Calculated properties

crystal & space group & case & functional & remark & heat of formation [eV atom⁻¹] & experiment \\
\hline
As3Sb5 & R3m & - & SevenNet-l3i5 (machine-learned potential) & - & 0.00 & - \\
ordered Ge0.5Si0.5CrTe3 & R3 & - & r2SCAN & doubtful: it includes the strain energy of another functional's geometry & -0.30 & - \\
B2CoFe & Amm2 & - & MACE-MPA-0 (machine-learned potential) & - & -0.35 & - \\
nickeline (AsNi) & - & - & vdW-DF-cx & doubtful: it includes the strain energy of another functional's geometry & -0.30 & formation enthalpy -72 kJ/mol (hexagonal, 298 K) \\
ScCoTeSe & P3m1 & - & LDA & - & -0.85 & - \\
Hf2NbTa2C5 & Imm2 & - & PBE & doubtful: it includes the strain energy of another functional's geometry & -0.81 & - \\
ordered Cd2Sn0.5Si0.5O4 & F-43m & - & SevenNet-l3i5 (machine-learned potential) & - & -1.45 & - \\
CHf2NTi2 & Pm & - & PET-OMAD-S (machine-learned potential) & - & -1.04 & - \\
1T-CrTe2 & P-3m1 & isolated sheet, 1L & optB88-vdW & doubtful: it includes the strain energy of another functional's geometry & -0.01 & - \\
CdO7V2Zn & C2 & - & PBE & - & -1.94 & - \\
ordered Sc0.5In0.5N & R-3m & - & PET-OMat-S (machine-learned potential) & - & -0.84 & - \\
AlSc2 & P63/mmc & - & PBEsol & - & -0.36 & - \\
ordered Al0.625In0.375P0.5As0.25Sb0.25 & Cm & - & PBE & doubtful: it includes the strain energy of another functional's geometry & -0.32 & - \\
As2MgO6 & P42/mnm & - & PBEsol & - & -1.63 & - \\
ordered Sn0.5Si0.5Ge2N4 & Pm & - & PBEsol & - & -0.20 & - \\
ordered In0.5Ga0.5Se0.5Te0.5 & Cm & isolated sheet, 1L & optB88-vdW & - & -0.34 & - \\
GeSb2Te4 & R3m & - & LDA & doubtful: it includes the strain energy of another functional's geometry & -0.09 & GeSb2Te4 (phase not stated): formation enthalpy -92 kJ/mol \\
Pb4Se5Sn & I4/mmm & - & PBEsol & doubtful: it includes the strain energy of another functional's geometry & -0.52 & - \\
Al4CoNi2Pt & P4mm & - & PBE & - & -0.71 & - \\
PtTi2Zn & P4mm & - & MACE-MPA-0 (machine-learned potential) & - & -0.52 & - \\
ordered Al0.125Ga0.875As0.5Sb0.5 & Pm & - & SCAN & doubtful: it includes the strain energy of another functional's geometry & -0.25 & - \\
zinc-blende CdSe & F-43m & - & BLYP+D3(BJ) & - & -0.56 & CdSe (α, P63mc): formation enthalpy -136.4 kJ/mol (298.15 K, emf) \\
ordered Ge0.8Si0.2 & C2/m & - & PBE & - & 0.02 & - \\
CHfMoN & P3m1 & - & PBEsol & - & -0.73 & - \\
Pt2Si & I4/mmm & - & revPBE & - & -0.64 & formation enthalpy -213 kJ/mol, or -0.737 eV/atom (298 K) \\
Al2C5SiTa3 & P1 & - & RPBE & - & -0.01 & - \\
GeSiCSn & P3m1 & - & SevenNet-0 (machine-learned potential) & - & 0.41 & - \\
Co3Ge2Se2 & R-3m & - & r2SCAN & doubtful: it includes the strain energy of another functional's geometry & 0.03 & - \\
AgAl4Co2Ni & Pmmm & - & SCAN & doubtful: it includes the strain energy of another functional's geometry & -0.53 & - \\
pyrite-type NiS2 & Pa-3 & - & PBEsol & - & -0.39 & formation enthalpy -131.38 kJ/mol (298 K) \\
orthorhombic O3SrZr & Pnma & - & WC & doubtful: it includes the strain energy of another functional's geometry & -3.39 & formation enthalpy -1767.3 kJ/mol (298 K) \\
γ-InSe & R3m & - & MACE-MPA-0+D3(BJ) (machine-learned potential) & - & -0.50 & formation enthalpy -118 kJ/mol, or -0.611 eV per atom (at 298 K) \\